Simulation summary

- ZnFeSe2 (P-4m2), +1% uniaxial strain along [001]: rev-vdW-DF2 a 3.959 angstrom, c-axis lattice parameter 5.429 angstrom, crystal density 5.447 g cm⁻³, average nearest-neighbor distance 2.482 angstrom, shortest bond length from Se to its first coordination sphere 2.482 angstrom, maximum distance from Se to its first-shell neighbors 2.482 angstrom
- indium(II) telluride (InTe), 2D sheet: HSE06@PBE conduction band minimum below the vacuum level 3.51 eV
- akimotoite (MgSiO3) (R-3): PW91 calculated band gap 5.87 eV; vs experiment: MgSiO3 (enstatite, Pbca): band gap = 8.8 eV (300 K, normal-incidence specular reflectance)
- trigonal Co₂CuIn (P3m1, No. 156), at the lattice parameters of Co₂CuAl: GGA-PBEsol (remark: doubtful) spin polarization near the Fermi level -54.75 %
- α-magnesium sulphate: PET-MAD-S 1.6 (machine-learned potential) volume 11.0 A^3/atom; vs experiment: volume = 10.96 Å³/atom (4 K, diffraction)
- orthorhombic palladium monosilicide (PdSi) (Cmmm, No. 65), at the lattice parameters of TiSi: GGA-PBEsol D(E) averaged from about 0.2 eV below to about 0.2 eV above E_F 0.460 states/eV per atom
- LaNbO4 (I41/a): GGA-PBE (remark: without LO-TO splitting) highest optical phonon frequency at Γ 783 cm^-1; vs experiment: LaNbO4 (C2/c): highest zone-centre phonon = 803 cm⁻¹ (at room temperature, by Raman spectroscopy, on a polycrystal)
- TaMnRuAl (F-43m): vdW-DF-cx D(E) averaged from about 0.2 eV below to about 0.2 eV above E_F 0.855 states/eV per atom, mean carrier speed at the Fermi energy 2.257 10⁵ m/s, spin polarization near the Fermi level -75.96 %, maximum local spin moment 0.874 μB
- Y3Sc2InN6 (P2/m): PET-OMat-S+D3(BJ) (machine-learned potential) K_0 172 GPa
- Ge3Si5 (Pmm2), +3% biaxial strain in the (001) plane: GFN1-xTB (tight binding) (remark: without LO-TO splitting) highest optical phonon frequency at Γ 406 cm^-1
- La2TiO5 (Pnma), +2.4% uniaxial strain along [100]: GGA-PBEsol volume 15.3 A^3/atom; vs experiment: unstrained La2TiO5 (Pnma): volume = 15.46 Å³/atom (293 K, diffraction)
- trigonal ordered Ta₀.₃₇₅Nb₀.₆₂₅N (P3m1, No. 156), under biaxial strain of +3% in the (0001) plane: r²SCAN a 3.036 angstrom, c-axis lattice parameter 22.84 angstrom, crystal density 10.19 g cm⁻³, average nearest-neighbor distance 2.257 angstrom, shortest bond length from Nb to its first coordination sphere 2.258 angstrom, maximum distance from Nb to its first-shell neighbors 2.271 angstrom
- Al3As2Sb (I-4m2), -1% biaxial strain in the (001) plane: DFT-LDA volume 24.0 A^3/atom
- Ti4HgPbC2 (P-6m2), -0.5% biaxial strain in the (11-20) plane: GGA-PBEsol volume 14.7 A^3/atom
- tetragonal copper cadmium germanium selenide (Cu₂CdGeSe₄) (I4̄2m, No. 121): DFT-LDA (remark: without LO-TO splitting) highest optical phonon frequency at Γ 269 cm^-1; vs experiment: Cu2CdGeSe4 (Pmn21): highest zone-centre phonon = 277 cm⁻¹ (powder, 295 K, micro-Raman)
- hexagonal hafnium mononitride (HfN) (P6₃/mmc, No. 194), +3.6% uniaxial strain parallel to [0001]: MACE-MPA-0 (machine-learned potential) volume 11.9 A^3/atom; vs experiment: unstrained HfN (Fm-3m): volume = 11.53 Å³/atom (diffraction)
- CSi3O8 (C2/m): HSE06@PBE calculated band gap 5.15 eV
- orthorhombic ordered Ba₁.₅Sr₀.₅Bi (Immm, No. 71), under biaxial strain of -1.5% in the (010) plane: GGA-PBE a 5.236 angstrom, unit cell dimension b 5.413 angstrom, c-axis lattice parameter 18.72 angstrom, crystal density 5.743 g cm⁻³, average nearest-neighbor distance 3.579 angstrom, shortest bond length from Ba to its first coordination sphere 3.548 angstrom
- orthorhombic HgAsNI₂ (Amm2, No. 38), P = 6 GPa: rev-vdW-DF2 a 3.761 angstrom, unit cell dimension b 9.537 angstrom, c-axis lattice parameter 7.027 angstrom, crystal density 7.158 g cm⁻³, average nearest-neighbor distance 2.287 angstrom, shortest bond length from Hg to its first coordination sphere 2.081 angstrom
- orthorhombic W₂MoO₉ (Cmmm, No. 65), under biaxial strain of +3.6% in the (001) plane: HSE06@PBE calculated lowest direct bandgap 2.255 eV
- TaSnSe4 (P2/m), +1.5% uniaxial strain along [001]: DFT-LDA volume 24.0 A^3/atom
- cubic tricesium hexafluoroaluminate, -1% uniaxial strain parallel to [111]: r²SCAN strain energy E_s 0.122 meV/atom, stress along the uniaxial loading direction (positive for tension) -0.203 GPa
- tetragonal Al₂Rh (P4/mmm, No. 123), at the lattice parameters of Al₂Cu: vdW-DF-C09 D(E) averaged from about 0.2 eV below to about 0.2 eV above E_F 0.439 states/eV per atom, mean carrier speed at the Fermi energy 7.024 10⁵ m/s
- trigonal Zr₂GeO₆ (P3̄m1, No. 164): rigid-ion Morse (force field) isotropic shear modulus μ (Hill approximation) 116.1 GPa, Young's modulus E in the Hill approximation 307.3 GPa, elastic stiffness constant C11 416.1 GPa, elastic stiffness constant C12 196.9 GPa, elastic stiffness constant C13 239.3 GPa, elastic stiffness constant C33 431.8 GPa